[r2SCAN+rVV10] CsK2ScP2O8 (P-3m1, No. 164): volume per atom = 14.5 Å³/atom [expt.: volume 14.72 Å³/atom (293 K, diffraction)]
[r²SCAN] YV2Ga2 (I4/mmm, No. 139), pressure: 10 GPa: volume per atom = 16.2 Å³/atom
[HSE06] Nb5Ru (P4/mmm, No. 123), under uniaxial strain of +1.6% in the [100] direction: volume per atom = 17.0 Å³/atom
[HSE06] BaTa2O6 (Pbam, No. 55): volume per atom = 13.9 Å³/atom
[EAM (force field)] W2Al (P-3m1, No. 164): volume per atom = 17.1 Å³/atom
[r²SCAN] CdIn4Sb4S (R3m, No. 160): volume per atom = 33.4 Å³/atom
[HSE06] Au2CuPd2Sn (R3m, No. 160): volume per atom = 17.5 Å³/atom
[PET-MAD-S 1.6 (machine-learned potential)] Sc3Rh2Pt (P4/mmm, No. 123): volume per atom = 16.9 Å³/atom
[HSE06] TiNbMoCo (F-43m, No. 216): volume per atom = 15.2 Å³/atom
[HSE06+D3(BJ)] ZrSn2S6 (C2/m): volume per atom = 21.8 Å³/atom
[HSE06] Ag2Cu (P4/nmm, No. 129): volume per atom = 15.8 Å³/atom
[r²SCAN] SnCd4Se5 (I-4): volume per atom = 30.5 Å³/atom
[GAM] CdAuSn (F-43m, No. 216): volume per atom = 26.5 Å³/atom
[r2SCAN+D3(BJ)] Sn2PdTeS4Se (P1, No. 1): volume per atom = 23.6 Å³/atom
[PBEsol] Y5AlN6 (Cmmm): volume per atom = 13.6 Å³/atom
[HISS] CaCuIn2 (Cmcm, No. 63), pressure: 2 GPa: volume per atom = 21.7 Å³/atom [expt.: CaCuIn2 (Cmcm) at ambient pressure: volume 22.09 Å³/atom (diffraction)]
[Hartree-Fock] Ga2S2Se (Cc, No. 9): volume per atom = 25.7 Å³/atom
[r²SCAN] Cs2K2Mg4SbAs3 (I4mm): volume per atom = 30.9 Å³/atom
[LAK] Ta2GaC (R-3m, No. 166): volume per atom = 14.8 Å³/atom
[PET-OMat-S (machine-learned potential)] chalcopyrite Ga0.5Al0.5P: volume per atom = 20.9 Å³/atom
[PBEsol0] K3RbMg4Bi4 (I4mm, No. 107): volume per atom = 33.2 Å³/atom
[PET-OMat-S (machine-learned potential)] BeAg2TiSe4 (I-4, No. 82): volume per atom = 23.8 Å³/atom
[PBEsol] Sr6Ca2N4Se (R3m, No. 160), -0.8% (0001) biaxial strain: volume per atom = 25.7 Å³/atom
[PBEsol] Pt6CuSb (Fm-3m, No. 225): volume per atom = 15.3 Å³/atom